Computed values

When tetragonal TiO2 (space group P4_2/nmc) (under an applied pressure of 2 GPa) is calculated with PET-MAD-S 1.6 (machine-learned potential) (remark: without LO-TO splitting), the ω_max(Γ) is 673 cm-1. Measurements on TiO2 (rutile, P42/mnm) at ambient pressure find a highest zone-centre phonon of 826 cm⁻¹ (B2g, highest Raman-active mode).
We ran rev-vdW-DF2 on hexagonal WMoTe4 (space group P-6m2) (biaxial ε∥ = -1.6%, (0001) plane) and found that its lattice parameter a is 3.493 Å, its unit-cell parameter c is 14.22 Å, its calculated density is 8.732 g/cc, its mean nearest-neighbor separation is 2.732 Å, its shortest bond length from Mo to its first coordination sphere is 2.729 Å and its maximum first-shell Mo–neighbour separation r_max is 2.729 Å.
We ran PBE+D3(BJ) on trigonal Hf3SSe5 (space group P3m1) (under an applied pressure of 4 GPa) and found that its softest optical mode frequency at q = 0 (negative if unstable) is 29.90 cm-1.
When Mo4Co3Ni5Sn4 (space group P-43m) is calculated with SevenNet-0 (machine-learned potential), the cell volume per atom is 14.5 A^3/atom.
We ran SevenNet-l3i5 (machine-learned potential) on NiPt (space group P-3m1) and found that its E_f is 0.10 eV atom⁻¹. Measurements on NiPt (P4/mmm) find a formation enthalpy of -19 kJ/mol (298 K, calorimetry).
When zinc-blende GaSb (space group F-43m) (biaxial ε∥ = +2%, (001) plane) is calculated with PBEsol, the calculated density is 5.456 g/cc, the mean nearest-neighbor separation is 2.666 Å, the shortest bond length from Sb to its first coordination sphere is 2.666 Å, the maximum first-shell Sb–neighbour separation r_max is 2.666 Å and the strain component in the direction normal to (001) is -1.849 %. Experimentally, unstrained GaSb (F-43m) has a density of 5.61 g/cm³ (300 K).
When monoclinic CsGeBrI2 (space group Cm) is calculated with PBEsol, the hole effective mass (harmonic mean over directions) is 0.106 m₀, the Voigt–Reuss–Hill shear modulus is 7.80 GPa, the E_VRH is 19.70 GPa, the Voigt-Reuss-Hill Poisson ratio ν_VRH is 0.262 and the aggregate compressional wave velocity VP is 2.303 km s⁻¹.
When tetragonal LaFeAl2O6 (space group I-42m) is calculated with PBEsol (remark: not the ground state), the calculated density is 5.736 g/cc, the mean nearest-neighbor separation is 1.961 Å, the lattice parameter a is 5.206 Å, the unit-cell parameter c is 7.364 Å and the average nearest-neighbor distance at the 4-coordinate Fe site is 2.088 Å.
We ran PBE on an atomically thin sheet of Ge2PtS3Se3 (cell parameters taken from Sn2PtS3Se3) and found that its hole effective mass (harmonic mean over directions) is 0.485 m₀.
We ran PBEsol on tetragonal HfTiCu2Ge2 (space group I4mm) (biaxial ε∥ = +3.6%, (110) plane) (remark: doubtful) and found that its strain energy Es is 38.81 meV atom⁻¹.
When 2H-WSe2 (space group P63/mmc) (+1.2% biaxial strain in the (0001) plane) is calculated with PET-OMat-S+D3(BJ) (machine-learned potential) (remark: without LO-TO splitting), the ω_max(Γ) is 302 cm-1. As measured, unstrained WSe2 (P63/mmc) has a highest zone-centre phonon of 310 cm⁻¹ (resonant Raman scattering).
We ran Tersoff (force field) on tetragonal GeSi9 (space group I-4m2) (+1.6% strain applied along the [100] axis) and found that its cell volume per atom is 20.4 A^3/atom.
When Cd3ZnSe4 (space group Cm) is calculated with LDA, the S-wave velocity of the polycrystalline material is 1.734 km s⁻¹ and the θD from elastic constants is 196.4 K.
When inverse Heusler Mn2CoGe (space group F-43m) is calculated with r2SCAN+rVV10, the net spin moment is 1.99 μB per atom. In experiments on it, the saturation moment per atom is 0.7475 μB (polycrystal, 5 K, SQUID).
When TaNiSi2 (space group I4/mmm) (at 5 GPa) is calculated with PBEsol, the lattice parameter a is 3.604 Å, the unit-cell parameter c is 7.975 Å, the calculated density is 9.482 g/cc, the mean nearest-neighbor separation is 2.549 Å, the shortest bond length from Si to its first coordination sphere is 2.549 Å and the maximum first-shell Si–neighbour separation r_max is 2.688 Å.
We ran MS2 on Sc2Se2Te (space group R3m) and found that its calculated Eg^dir is 1.312 eV.
When hexagonal InCN2 (space group P6_3/mmc) is calculated with PBEsol, the calculated band-gap energy is 0.00 eV.
We ran r2SCAN on orthorhombic Pb3CdSeTe3 (space group Pmmm) and found that its cell volume per atom is 31.7 A^3/atom.
When W3MoS5Se3 (space group Pm) (at 2 GPa) is calculated with LDA, the hole effective mass (harmonic mean over directions) is 0.730 m₀.
We ran GW (G0W0@PBE) on trigonal Zr3SSe5 (space group P3m1) and found that its calculated Eg^dir is 1.711 eV.
When tetragonal Pb2RuNbO6 (space group P4/mmm) is calculated with PBE, the calculated density is 8.879 g/cc, the mean nearest-neighbor separation is 2.146 Å, the lattice parameter a is 4.053 Å, the unit-cell parameter c is 8.020 Å and the average nearest-neighbor distance at the 12-coordinate Pb site is 2.862 Å.
We ran PBEsol on rhombohedral CdZn4S5 (space group R3m) and found that its cell volume per atom is 20.3 A^3/atom.
When rhombohedral Na3CuI4 (space group R-3m) (under an applied pressure of 1 GPa) is calculated with HSEsol, the calculated Eg^dir is 3.353 eV.
When an atomically thin sheet of TaWS4 (isotropic in-plane strain of +2.4%) is calculated with PET-OMat-S (machine-learned potential) (remark: without LO-TO splitting), the ω_max(Γ) is 393 cm-1.
We ran PET-OMat-S (machine-learned potential) on monoclinic GeSi3C3Sn (space group Pm) and found that its Voigt–Reuss–Hill shear modulus is 84.79 GPa and its E_VRH is 209.5 GPa.
When rock-salt SrTe is calculated with PBE, the mean high-frequency relative permittivity is 5.939, the n∞ (orientational average) is 2.437 and the Δn (ne − no) is 0.000. When SrTe (Fm-3m) is measured, the refractive index is 2.46 (at 535 nm).
When monoclinic Zn2YNbO6 (space group Cc) is calculated with r2SCAN, the E_f is -2.60 eV atom⁻¹.
When monoclinic AgSbCl4 (space group C2/m) (biaxial ε∥ = +1%, (100) plane) is calculated with PBE0, the calculated band-gap energy is 3.54 eV.
When Sn3GeSi2N8 (space group Pm) (-2.4% biaxial strain in the (001) plane) is calculated with PBEsol, the strain energy Es is 12.50 meV atom⁻¹ and the mean in-plane normal stress in the tension-positive convention is -6.228 GPa.
We ran LAK on hexagonal GeSb2Te4 (space group R-3m) (remark: doubtful) and found that its electronic density of states near the Fermi level (within about 0.2 eV) is 0.303 states/eV per atom.
When orthorhombic SiC3 (space group Pmm2) (under an applied pressure of 2 GPa) is calculated with LDA, the cell volume per atom is 10.7 A^3/atom.
When FeAs2 (space group Pnnm) is calculated with PBE, the lattice parameter a is 5.315 Å, the lattice constant b is 6.002 Å, the unit-cell parameter c is 2.891 Å, the calculated density is 7.407 g/cc and the mean nearest-neighbor separation is 2.365 Å. Experimentally, it has a = 5.301, b = 5.986, c = 2.882 Å (diffraction, on the paper's own axes) and a density of 7.472 g/cm³ (loellingite, from unit cell).